DFT results

crystal & symmetry & case & method & remark & work function [eV] & expt. \\
\hline
WMo₅ & C2/m, #12 & (100) face, slab thickness = 7.7 Å & rev-vdW-DF2 & - & 4.48 & - \\
hcp ruthenium metal & - & (0001) face, slab thickness = 12.7 Å & PBE & - & 4.99 & work function 5.51 eV ((0001) face) \\
Ti₈CN₃ & Cmmm, #65 & (100) face, slab thickness = 10.4 Å & LDA & - & 2.93 & - \\
YCl & R-3m & sheet, 2 layers & r2SCAN+rVV10 & - & 4.83 & - \\
AuCu3-type MgPd₃ & - & (111) face, slab thickness = 9.0 Å & PBE & - & 4.48 & - \\
α-MoB2 & P6/mmm & (10-11) surface, 6.1 Å film & PBEsol & - & 4.84 & - \\
tetragonal diplatinum silicide & - & (101) face, slab thickness = 16.4 Å & PBEsol & - & 5.00 & Pt2Si (I4/mmm): work function 5.17 eV (photoemission in ultrahigh vacuum) \\
TiRuO₄ & Cmmm, #65 & (010) face, slab thickness = 13.3 Å & r2SCAN & doubtful & 6.06 & - \\
MoAs (molybdenum monoarsenide) & - & (001)-oriented slab, ~10 Å thick & PBE & - & 3.54 & - \\
B11 ZrAg & P4/nmm & (110) surface, 7.3 Å film & rev-vdW-DF2 & - & 4.29 & - \\
Zr₂CN & P4/mmm, #123 & (110) face, slab thickness = 13.8 Å & r2SCAN & - & 2.89 & - \\
Fe₃CoPdNi & Amm2, #38 & (010) face, slab thickness = 7.4 Å & PBEsol & - & 4.64 & - \\
BiSbSe₂Te & - & I substituting for Se (next to 1 Bi and 2 Sb) in a sheet, 1 in every 8 substituted & LDA & doubtful & 4.82 & - \\
TiTaSi2 & Immm & (100) surface, 3.5 Å film & PBE & - & 3.76 & - \\
TaN (tantalum mononitride) & - & (112̄0)-oriented slab, roughly 9 Å in thickness, outermost Ta sites occupied by W & PBE & - & 4.75 & - \\
Fe₂CoNi & Pmmm, #47 & (110) face, slab thickness = 8.1 Å & LDA & - & 4.96 & - \\